Computed values

We ran DFT (PBEsol) on orthorhombic Fe2Co3Pt (space group #65) (-2% [001] uniaxial strain) and found that its cell parameter a is 4.136 angstrom, its lattice parameter b is 12.26 angstrom, its c-axis length is 2.750 angstrom, its density is 11.52 g/cm³, its mean nearest-neighbor separation is 2.407 angstrom and its shortest Pt–neighbor distance in the first coordination shell is 2.483 angstrom. In the lab, NdVO3 (Pm-3m) at ambient pressure shows a = 3.89 Å (diffraction). In the lab, NdVO3 (perovskite, Pnma) at ambient pressure shows a density of 6.868 g/cm³ (from unit-cell volume). When cubic NdVO3 (space group #221) (P = 6 GPa) is calculated with DFT (PBEsol), the cell parameter a is 3.770 angstrom, the density is 7.535 g/cm³, the mean nearest-neighbor separation is 2.041 angstrom, the shortest Nd–neighbor distance in the first coordination shell is 2.666 angstrom, the longest Nd–X distance (X = first-shell neighbor) is 2.666 angstrom and the dilatation ΔV/V is -2.626 %. When tetragonal Mg3F2Br4 (space group #139) is calculated with DFT (PBE), the cell parameter a is 7.857 angstrom, the c-axis length is 7.652 angstrom, the density is 3.027 g/cm³ and the mean nearest-neighbor separation is 2.279 angstrom. We ran DFT (PBE) on tetragonal ordered Si0.5Ge2.5N4 (space group #82) (+1% isotropic strain within the (001) plane) and found that its cell parameter a is 6.899 angstrom, its c-axis length is 6.696 angstrom, its density is 5.245 g/cm³, its mean nearest-neighbor separation is 1.823 angstrom, its shortest Ge–neighbor distance in the first coordination shell is 1.851 angstrom and its longest Ge–X distance (X = first-shell neighbor) is 1.889 angstrom. When K2TaNbO6 (space group P4mm) is calculated with DFT (PBE), the cell parameter a is 4.011 angstrom, the c-axis length is 8.220 angstrom, the density is 5.625 g/cm³ and the mean nearest-neighbor separation is 2.119 angstrom. When TiSi3O8 (space group C2) is calculated with DFT (LDA) (remark: doubtful), the cell parameter a is 7.248 angstrom and the c-axis length is 7.271 angstrom. We ran DFT (PBEsol) on orthorhombic GeSi2O6 (space group #21) (P = 3 GPa) and found that its cell parameter a is 5.102 angstrom, its lattice parameter b is 8.920 angstrom, its c-axis length is 5.639 angstrom, its density is 2.909 g/cm³ and its mean nearest-neighbor separation is 1.621 angstrom. We ran DFT (PBE) on monoclinic Pd3Rh3SbBi5 (space group #8) and found that its cell parameter a is 13.56 angstrom, its lattice parameter b is 4.247 angstrom, its c-axis length is 9.246 angstrom, its density is 11.23 g/cm³, its mean nearest-neighbor separation is 2.773 angstrom and its ∠(a, c) of the conventional cell is 94.96 degrees. When monoclinic ordered Sn0.25Si0.75O2 (space group #5) (+1% isotropic strain within the (001) plane) is calculated with DFT (PBE), the cell parameter a is 7.407 angstrom, the lattice parameter b is 7.376 angstrom, the c-axis length is 7.335 angstrom, the density is 2.743 g/cm³, the mean nearest-neighbor separation is 1.656 angstrom and the shortest Si–neighbor distance in the first coordination shell is 1.623 angstrom. We ran DFT (PBE) on a two-dimensional (2D) nanosheet of BiSb3S6 (+2% in-plane uniaxial strain perpendicular to the shortest lattice vector) and found that its cell parameter a is 3.861 angstrom, its lattice parameter b is 20.83 angstrom, its mean nearest-neighbor separation is 2.515 angstrom, its geometric thickness (center to center of the outermost atoms) is 6.039 angstrom, its shortest Sb–neighbor distance in the first coordination shell is 2.438 angstrom and its longest Sb–X distance (X = first-shell neighbor) is 2.889 angstrom. We ran DFT (PBEsol) on hexagonal WPb2 (space group #180) (-2% isotropic strain within the (0001) plane) and found that its cell parameter a is 5.350 angstrom, its c-axis length is 7.685 angstrom, its density is 15.64 g/cm³, its mean nearest-neighbor separation is 2.982 angstrom, its shortest Pb–neighbor distance in the first coordination shell is 2.982 angstrom and its longest Pb–X distance (X = first-shell neighbor) is 3.749 angstrom. We ran DFT (PBE) on In2GaAlO6 (space group R3) (+2.25% uniaxial strain along [0001]) and found that its cell parameter a is 5.206 angstrom, its c-axis length is 14.55 angstrom, its density is 6.161 g/cm³, its mean nearest-neighbor separation is 1.989 angstrom, its shortest In–neighbor distance in the first coordination shell is 2.132 angstrom and its longest In–X distance (X = first-shell neighbor) is 2.339 angstrom.